First-principles data

| Formula | Space group | System | Functional | Result | measured |
|---|---|---|---|---|---|
| rhombohedral MgCd6Te7 | R3m, #160 | - | GGA-PBEsol | formation energy per atom -0.44 eV per atom | - |
| orthorhombic Sc2S3 (scandium(III) sulfide) | Fddd, #70 | at 1.5 GPa | TASK | calculated band gap 1.88 eV | Sc2S3 (Fddd) at ambient pressure: band gap = 2.53 eV (powder, diffuse reflection spectroscopy) |
| trigonal Lu2O | P-3m1, #164 | - | r²SCAN | compression modulus 99 GPa | - |
| rhombohedral CoNi3GeSi3 | R3, #146 | - | SevenNet-l3i5 (machine-learned potential) | lowest optical phonon frequency at Γ (imaginary shown as negative) 87.64 cm-1 | - |
| orthorhombic Cu2ZnSiSe4 (copper zinc silicon selenide) | Pmn21, #31 | - | HSE | calculated lowest direct bandgap 1.716 eV; median optical transition energy 6.090 eV | smallest direct gap = 2.35 eV (wurtz-stannite, 300 K) |
| tetragonal TaRuW2Mo2 | I4/mmm, #139 | - | r2SCAN+D3(BJ)-ATM | density of states N(E) averaged over approximately EF ± 0.4 eV 0.899 states/eV per atom | - |
| hexagonal ordered Si0.5Sn0.5 | P63mc, #186 | +3% biaxial strain in the (0001) plane, other dimensions held | GFN1-xTB (tight binding) | lowest optical phonon frequency at Γ (imaginary shown as negative) 35.14 cm-1 | - |
| orthorhombic ordered PbGe0.4Sn0.6 | Imm2, #44 | +2% biaxial strain in the (010) plane | WC | density of states N(E) averaged over approximately EF ± 0.2 eV 0.245 states/eV per atom | - |